According to r2SCAN+rVV10 with HSE06 band edges, monolayer MoS2 on Mo(100) (remark: the sheet didn't stay whole; this method failed a lab check: a barrier's change between two contacts, against spectra) has an n-type Schottky barrier of 0.729 eV and a p-type Schottky barrier of 1.35 eV.
According to HSE06+SOC, Hg0.0625Cd0.375Mg0.5625S/Cd0.4375Mg0.5625S0.875Te0.125 on Cd0.4375Mg0.5625S(001) has a conduction band lineup (Cd₀.₄₃₇₅Mg₀.₅₆₂₅S₀.₈₇₅Te₀.₁₂₅ measured from Hg₀.₀₆₂₅Cd₀.₃₇₅Mg₀.₅₆₂₅S) of 0.0680 eV, a valence band lineup (Hg₀.₀₆₂₅Cd₀.₃₇₅Mg₀.₅₆₂₅S measured from Cd₀.₄₃₇₅Mg₀.₅₆₂₅S₀.₈₇₅Te₀.₁₂₅) of -0.614 eV, a calculated Eg(Hg₀.₀₆₂₅Cd₀.₃₇₅Mg₀.₅₆₂₅S) of 3.08 eV and a calculated Eg(Cd₀.₄₃₇₅Mg₀.₅₆₂₅S₀.₈₇₅Te₀.₁₂₅) of 2.53 eV.
At the r2SCAN+rVV10 level, MgCu2-type YNi₂(111) deposited on tetragonal CdZnTe₂(100) [zincblende (110)] (remark: this method failed a lab check: work of separation) shows a work of separation per unit area of 2.09 J m-2.
At the r2SCAN+rVV10 level, Fm-3m PaN(110) on Pbcn Rh2O3(001) (remark: this method failed a lab check: work of separation) shows a work of separation per unit area of 5.22 J m-2.
At the r2SCAN+rVV10 with HSE06 band edges level, cubic BaZrO₃(100) on top of t-ZrO₂(001) shows a valence band lineup (BaZrO₃ measured from ZrO₂) of 1.69 eV and a conduction band lineup (BaZrO₃ measured from ZrO₂) of 0.673 eV.
At the r2SCAN+rVV10 level, cubic Rb₂Se(110) deposited on monoclinic Ga₂O₃(100) shows a work of separation per unit area of 0.761 J m-2, a shortest interatomic distance across the interface of 2.53 Å and an interface dipole barrier of -1.77 eV.
At the HSE06 hybrid DFT level, PbSb2O6-type SrSb2O6 (P-31m) shows a calculated Eg of 4.8 eV. In experiments on SrSb2O6 (P-31m), the band gap is 5.0 eV (powder, optical).
According to HSE06+SOC, GaN/In0.1875Al0.8125N on GaN(10−10) has a conduction band lineup (In₀.₁₈₇₅Al₀.₈₁₂₅N measured from GaN) of 0.216 eV and a calculated Eg(GaN) of 3.22 eV.